DFT results

| formula | space group | system | functional | remark | result | measured |
|---|---|---|---|---|---|---|
| tetragonal CaGe$_{2}$Mg$_{2}$ | No. 139 | - | DFT (r2SCAN) | - | c$_{33}$ 119.0 GPa; c$_{44}$ 25.78 GPa; Hill-averaged Poisson ratio 0.257; longitudinal sound velocity v$_{l}$ (polycrystalline) 5.247 km s⁻¹; aggregate shear-wave velocity V$_{S}$ 3.002 km s⁻¹; elastic Debye temperature θ$_{D}$ 354.0 K | - |
| monoclinic AsRuS | No. 4 | on the lattice of RuAsSe | DFT (r2SCAN) | doubtful | effective mass of electrons 0.92 m_0 | - |
| monoclinic CaORu$_{2}$S$_{5}$ | No. 8 | -2% uniaxial strain along [100] | DFT (r2SCAN) | - | D(E) averaged from about 0.2 eV below to about 0.2 eV above E$_{F}$ 0.377 states/eV per atom; energy relative to the unstrained structure 2.506 meV per atom; σ (uniaxial, tension positive) -2.325 GPa | - |
| monoclinic ordered Rb0.5Li0.5HBrCl | C2 | C2 site ordering, fraction of unlike pairs = 22% | vdW-DF-C09 | doubtful: it includes the strain energy of another functional's geometry | energy per atom referenced to the C2-ordered phase with 67% unlike pairs -10.04 meV per atom | - |
| monoclinic Cd$_{3}$S$_{4}$Se$_{2}$Zn$_{3}$ | No. 12 | - | DFT (r2SCAN) | - | effective mass of electrons 0.71 m_0 | - |
| trigonal AsBaBiMg$_{2}$ | No. 156 | Cm order with 50% unlike pairs | HSE12 | - | calculated band gap 1.32 eV | - |
| rhombohedral Cu$_{2}$GaPtSc$_{4}$ | No. 166 | - | HSE12s | - | D(E) averaged from about 0.2 eV below to about 0.2 eV above E$_{F}$ 0.525 states/eV per atom | - |
| trigonal Ag$_{2}$Se$_{6}$TiV$_{2}$ | No. 162 | - | DFT (r2SCAN) | doubtful: it includes the strain energy of another functional's geometry | ΔH$_{f}$ -0.78 eV per atom | - |
| hexagonal Co$_{4}$CuPt | No. 174 | - | vdW-DF2 | - | D(E) averaged from about 0.2 eV below to about 0.2 eV above E$_{F}$ 0.948 states/eV per atom; DOS spin polarization near E$_{F}$ -69.18 %; largest local spin magnetic moment μ$_{spin}$ 1.637 μ_B; MAE (positive for easy axis) -0.026 meV per atom; magneto-crystalline anisotropy energy (MAE) per volume (positive values favour an easy axis) -0.364 MJ/m³; orbital moment of the most magnetic element 0.067 μ_B | - |
| triclinic MgO$_{8}$Sb$_{4}$ | No. 2 | - | r²SCAN+D3(BJ) | - | atomic volume 14.0 Å³/atom | - |
| Mo2O3 | R-3c | -1% uniaxial strain along [11-20] | DFT (r2SCAN) | - | unit-cell parameter c 16.86 Å; ρ$_{calc}$ 7.618 g/cc; average nearest-neighbour interatomic distance 2.049 Å; min. O–1NN distance 2.049 Å; distance from O to its farthest first-shell neighbor 2.129 Å; mean strain normal to the load axis 0.284 % | - |
| PbCdSn2S4 | P2/m | - | DFT (PBEsol) | - | softest optical mode frequency at q = 0 (negative if unstable) 33.89 cm^-1 | - |
| orthorhombic Co$_{5}$MoTi$_{6}$ | No. 71 | - | SevenNet-0 (machine-learned potential) | - | bulk modulus 176 GPa | - |
| tetragonal Ni$_{3}$PtV$_{2}$ | No. 123 | on the lattice of V2FeNi3 | DFT (LDA) | - | D(E) averaged from about 0.2 eV below to about 0.2 eV above E$_{F}$ 1.077 states/eV per atom | - |
| PtIr3Al4 | Im-3m | - | hybrid DFT (HSE06) | - | atomic volume 13.6 Å³/atom | - |
| ZrS2Br2 | C2/m | - | PET-OMAD-S+D3(BJ) (machine-learned potential) | without LO-TO splitting | maximum zone-center phonon frequency (no LO-TO splitting) 543 cm^-1 | - |
| tetragonal As$_{4}$La$_{5}$Sb | No. 139 | - | SCAN | - | D(E) averaged from about 0.2 eV below to about 0.2 eV above E$_{F}$ 0.055 states/eV per atom | - |
| tetragonal CoRhV$_{2}$ | No. 123 | on the lattice of V2RhPt | SCAN+rVV10 | - | D(E) averaged from about 0.2 eV below to about 0.2 eV above E$_{F}$ 1.229 states/eV per atom; ⟨v$_{F}$⟩ 3.275 10⁵ m/s | - |
| tetragonal Hg$_{2}$S$_{7}$Zn$_{5}$ | No. 119 | -2% biaxial strain in the (001) plane | DFT (PBEsol) | - | hole effective mass m$_{h}$* harmonically averaged over directions 0.323 m_0; energy relative to the unstrained structure 4.058 meV per atom; average of the two in-plane principal stresses (tension taken as positive) -1.588 GPa | - |
| orthorhombic BaCd$_{3}$O$_{4}$ | No. 65 | - | MACE-MPA-0 (machine-learned potential) | - | softest optical mode frequency at q = 0 (negative if unstable) -125.0 cm^-1 | - |
| Ba5YC6 | C2/m | on the lattice of Ba5YO6 | v2-sregTM | - | D(E) averaged from about 0.4 eV below to about 0.4 eV above E$_{F}$ 1.051 states/eV per atom | - |
| AlGaO3 | C2/c | +1.6% biaxial strain in the (001) plane | PET-OMAD-S (machine-learned potential) | - | energy relative to the unstrained structure 4.938 meV per atom; average of the two in-plane principal stresses (tension taken as positive) 4.856 GPa | - |
| monoclinic CuO$_{8}$S$_{2}$Zn | No. 12 | - | HISS | - | largest local spin magnetic moment μ$_{spin}$ 0.848 μ_B | - |
| orthorhombic hafnium dioxide | No. 61 | - | DFT (r2SCAN) | - | calculated minimum vertical band gap 4.928 eV | HfO2 (monoclinic, P21/c): smallest direct gap 5.61 eV (powder, 300 K, diffuse reflectance) |
| BaTiS3 | P4mm | - | WC | doubtful: it includes the strain energy of another functional's geometry | ΔH$_{f}$ -1.73 eV per atom | - |
| tetragonal CuInSb | No. 107 | - | rev-vdW-DF2 | doubtful: it includes the strain energy of another functional's geometry | ΔH$_{f}$ 0.21 eV per atom | - |
| orthorhombic Al$_{2}$AsIn$_{3}$Sb$_{4}$ | No. 44 | - | DFT (r2SCAN) | - | effective mass of electrons 0.05 m_0 | - |
| In3GaAl6As6Sb4 | C2 | +2% uniaxial strain along [100], other dimensions held | DFT (PBEsol) | - | hole effective mass m$_{h}$* harmonically averaged over directions 0.109 m_0; energy relative to the unstrained structure 2.847 meV per atom; σ (uniaxial, tension positive) 1.712 GPa | - |
| cubic CuDyPb | No. 216 | - | MACE-MPA-0 (machine-learned potential) | - | atomic volume 23.6 Å³/atom | - |
| tetragonal Br$_{2}$Cl$_{2}$K$_{2}$Mg | No. 139 | - | hybrid DFT (HSE06) | - | calculated minimum vertical band gap 5.759 eV | - |
| MgLaIrGe2 | I-4m2 | - | hybrid DFT (HSE06) | - | D(E) averaged from about 0.2 eV below to about 0.2 eV above E$_{F}$ 0.306 states/eV per atom | - |
| Sn3TiTeSe7 | Cm | - | r²SCAN+D3(BJ) | - | ρ$_{calc}$ 5.716 g/cc; average nearest-neighbour interatomic distance 2.647 Å; cell length a 12.47 Å; b 7.633 Å; unit-cell parameter c 9.045 Å; conventional unit cell angle β 133.0 deg | - |